Simulation summary

1. CoC2N2S2 (No. 12): r2SCAN+rVV10 volume 16 Å³/atom [experiment: volume 16.55 Å³/atom (2 K, diffraction)]
2. HfTi3CN3 (No. 221): LDA (VWN) density of states within about 0.2 eV of the Fermi level 0.341 states/eV per atom
3. KGeAs (No. 156): PBEsol+D3 (remark: doubtful: the gap is so narrow that the bands may be inverted) electron effective mass 0.11 m_e
4. Ba3Sn2O7 (Cmmm): r2SCAN+D3(BJ) (remark: doubtful: it includes the strain energy of another functional's geometry) formation energy -2.5 eV/atom